Calculated properties

* HfMg2O6Zr (R3): DFT (PBE) relative permittivity ε_r (electronic contribution, averaged over directions) 3.997, directionally averaged long-wavelength refractive index 1.999, extraordinary minus ordinary refractive index -0.162
* Ge3Sb2Se6 (Cm), Cd substituting for Sb (site 1 of 2), 1 in 6: PET-OMat-S (machine-learned potential) (remark: doubtful: it includes the strain energy of another functional's geometry) substitution energy E_sub -0.84 eV
* Ta2NbGe6 (C222): SevenNet-0 (machine-learned potential) polycrystalline shear modulus in the Voigt-Reuss-Hill approximation 57.88 GPa, isotropic Young's modulus in the Voigt–Reuss–Hill (VRH) scheme 154.4 GPa
* K4BePAs (R3m), neutral Be-on-P antisite, 28-atom cell: DFT (PBE) (remark: doubtful) calculated width of the largest electronic gap close to E_F 0.405 eV
* MoNTi (I41md), (110) surface, 5.9 Å slab: optB88-vdW electron work function 3.76 eV
* Al3In2N6Sc (P3m1), substitutional tin on the indium site (site 1 of 2), sublattice concentration 1/6: DFT (PBEsol) calculated width of the largest electronic gap close to E_F 0.705 eV, calculated energy gap between occupied and unoccupied states 0.000 eV
* FH4N (P63mc), substitutional carbon on the nitrogen site, sublattice concentration 1/6: LAK (remark: doubtful: it includes the strain energy of another functional's geometry) substitution energy E_sub 4.25 eV
* t-O2Zr, neutral oxygen vacancy defect, supercell of 24 atoms, under zirconium-rich conditions: DFT-LDA (remark: doubtful: it includes the strain energy of another functional's geometry) energy of formation 0.79 eV
* NbSeTe (P-6m2), neutral antisite selenium on the tellurium sublattice, periodic cell with 24 atoms: DFT (PBE) (remark: doubtful) density of states within about 0.4 eV of the Fermi energy 0.790 states/eV per atom
* rutile MoO2 (P42/mnm), (100) surface, 6.9 Å slab: DFT (PBEsol) avg. NN distance r_NN 1.918 angstrom, distance between the top and bottom atomic planes of the slab 6.588 angstrom, min. internuclear distance 1.874 angstrom
* O4SiSn (C2): DFT-LDA mean atomic volume 16.6 A^3/atom
* Cd3Zn2S3Se2 (Cm), Bi substituting for S (next to 1 Cd and 3 Zn), 1 in 9: DFT (PBEsol) lattice parameter a 13.59 angstrom, b 4.115 angstrom, length of lattice vector c 10.02 angstrom, average distance from the dopant site to its 4 nearest neighbors 2.696 angstrom, relative change in mean atomic volume 3.036 %
* Al2AsP (P-4m2): HSE06 hybrid DFT calculated bandgap energy 1.88 eV
* Ga8AlInAs10 (P-4): PBE+D3(BJ) hole effective mass (harmonic mean over directions) 0.068 m_0
* HfZrC2 (R-3m): DFT (PBE) lattice parameter a 3.309 angstrom, length of lattice vector c 16.21 angstrom
* AsCd2PSe6 (R3), freestanding sheet, 1 ML: HSE06@PBE (remark: doubtful) electron affinity χ 4.46 eV
* RuTa (R-3m), (11-20) surface, 4.4 Å slab: MACE-MPA-0 (machine-learned potential) surface energy γ 2.26 J/m^2
* InAl2P2As (Imm2): GFN1-xTB (tight binding) mean atomic volume 23.1 A^3/atom
* HfO4Ti (C2/m), (001) surface, 21.7 Å slab: DFT (PBEsol) surface energy γ 0.95 J/m^2
* rock-salt NbC (Fm-3m), neutral N interstitial, 54-atom cell, C-rich: optB88-vdW (remark: doubtful: it includes the strain energy of another functional's geometry) energy of formation 3.65 eV
* Y3ScO6 (R3): SevenNet-l3i5+D3(BJ) (machine-learned potential) mean atomic volume 13.8 A^3/atom
* TiHfCN (P4/mmm), (110) surface, 6.8 Å film: DFT (PBE) surface energy γ 1.34 J/m^2
* ThCoGa4 (Cmcm): r2SCAN meta-GGA mean atomic volume 17.6 A^3/atom
* NTi, (110) surface, 7.4 Å slab: DFT (PBE) electron work function 3.07 eV; vs expt.: NTi (Fm-3m): work function 3.75 eV
* LiGaCl4 (C2/m), sheet, 3 layers: PBE+D3(BJ) valence band maximum below the vacuum level 7.77 eV
* Ni (Fm-3m), (111) surface, 12.2 Å film: DFT-LDA electron work function 5.45 eV; vs expt.: work function 5.24 eV (single crystal, (111) face, recommended from several methods)
* HfNa2O4Zn (C2/m), (010) surface, 4.7 Å slab: DFT (PBEsol) electron affinity χ 2.77 eV
* Si5GeN8 (Pm), In substituting for Si (site 1 of 5), 1 in 10: revPBE+D3(BJ) (remark: doubtful: the moment doesn't fit the electron count, so bands are partly filled on this k-mesh) calculated width of the largest electronic gap close to E_F 3.418 eV, calculated energy gap between occupied and unoccupied states 0.000 eV
* CaC2 (Cmcm), (001) surface, 9.5 Å film: DFT (PBE) valence band maximum below the vacuum level 2.18 eV
* GeSi3 (P-4m2): PET-OMat-S (machine-learned potential) polycrystalline shear modulus in the Voigt-Reuss-Hill approximation 57.39 GPa, isotropic Young's modulus in the Voigt–Reuss–Hill (VRH) scheme 138.9 GPa, C11 164.7 GPa, C12 24.38 GPa, C13 51.02 GPa, C33 136.9 GPa
* stishovite (O2Si), substitutional nitrogen on the oxygen site, +1% equibiaxial strain parallel to (001), N doping level 12.5%: r2SCAN meta-GGA calculated width of the largest electronic gap close to E_F 3.689 eV, calculated energy gap between occupied and unoccupied states 0.902 eV; vs expt.: undoped O2Si (P42/mnm): optical gap 8.75 eV (single crystal, 290 K, optical absorption threshold)
* B1 MgTe: DFT (PBE) lattice parameter a 5.975 angstrom